DFT results

crystal & symmetry & system & theory & remark & result & experiment \\
\hline
YHTeSe & Pm & - & LDA & - & harmonic mean of the directional hole effective masses 0.308 m₀; highest zone-center phonon frequency of the computed cell 2312 1/cm & - \\
GaAl3N4 & Amm2 & - & GGA-PBEsol & without LO-TO splitting & highest-frequency Γ mode without LO–TO splitting 714 1/cm & - \\
tetragonal SiS2 & I-42d & - & r²SCAN & - & cell volume per atom 22.3 Å3/atom & volume 21.34 Å³/atom (diffraction) \\
SrCaAl2Si2O8F2 & C2 & -1.5% biaxial strain in the (010) plane & r²SCAN & - & lowest optical phonon frequency at Γ (imaginary shown as negative) 72.78 1/cm; direction-averaged optical dielectric constant 2.804; mean long-wavelength refractive index 1.675 & - \\
Ca3Sr3As4P2 & P-62m & - & TASK & - & computed energy band gap 0.47 eV & - \\
SrMgCdN2 & I4mm & - & SCAN+rVV10 & - & cell volume per atom 17.2 Å3/atom & - \\
ScY2AlN4 & P2/m & - & GGA-PBEsol & - & lowest optical phonon frequency at Γ (imaginary shown as negative) 48.87 1/cm & - \\
MnP-type PdSi & - & - & HSE & without LO-TO splitting & highest-frequency Γ mode without LO–TO splitting 391 1/cm & - \\
Cd3Zn2Se2Te3 & R3m & +1.5% biaxial strain in the (0001) plane & HSE & - & computed minimum vertical band gap 1.238 eV; E_strain 3.635 meV atom⁻¹; average in-plane stress (σxx + σyy)/2 (tensile > 0) 1.264 GPa & - \\
Cs5AuO2Te & P4/mmm & - & GAM & - & elastic constant C33 35.85 GPa; elastic constant C44 4.15 GPa; Poisson's ratio from the Hill-averaged bulk and shear moduli 0.328; polycrystalline longitudinal sound velocity 2.373 km/s; transverse acoustic velocity vT in polycrystalline form 1.201 km/s; Debye temperature from elastic constants 115.0 K & - \\
L12 Ni3Pd & Pm-3m & - & GGA-PBEsol & - & cell volume per atom 11.5 Å3/atom & - \\
CdPb3Sn2S6 & Pm & - & GGA-PBEsol & - & transverse acoustic velocity vT in polycrystalline form 1.926 km/s; Debye temperature from elastic constants 221.4 K & - \\
Cs3BS3 & P6_3/m & - & LDA & - & formation enthalpy -1.13 eV atom⁻¹ & - \\
Ga2SSe2 & Imm2 & - & M06 & - & computed energy band gap 3.03 eV & - \\
Mg2HgZn2Se5 & R3m & +3% uniaxial strain along [11-20] & HSE & - & computed minimum vertical band gap 1.385 eV; E_strain 3.861 meV atom⁻¹; axial stress under uniaxial loading (tensile positive) 1.597 GPa & - \\
marcasite FeS2 & Pnnm & - & PBEsol+DMFT & - & computed energy band gap 0.84 eV & - \\
CaMg5As4 & P-3m1 & - & HSE & - & computed energy band gap 1.67 eV & - \\
Gd3Pd5RhIn3 & Imm2 & - & HSE & - & computed energy band gap 0.00 eV & - \\
La2PAs & R-3m & - & r²SCAN & - & cell volume per atom 28.8 Å3/atom & - \\
WRu2Cu & Fm-3m & - & GGA-PBEsol & without LO-TO splitting & highest-frequency Γ mode without LO–TO splitting 228 1/cm & - \\
Pd2AgZn & Fm-3m & at 16 GPa & HSE & - & cell volume per atom 13.9 Å3/atom & - \\
Ti6TeSe3 & Amm2 & - & r2SCAN+D3(BJ) & - & average bond length from Se to its 5 closest atoms 2.595 Å & - \\
MoSeTe & P-3m1 & - & LDA & - & density of electronic states g(E) within roughly 0.2 eV on either side of the Fermi level 0.483 states/eV per atom & - \\
SnC7 & P-43m & - & RPA@r2SCAN & - & formation enthalpy 1.30 eV atom⁻¹ & - \\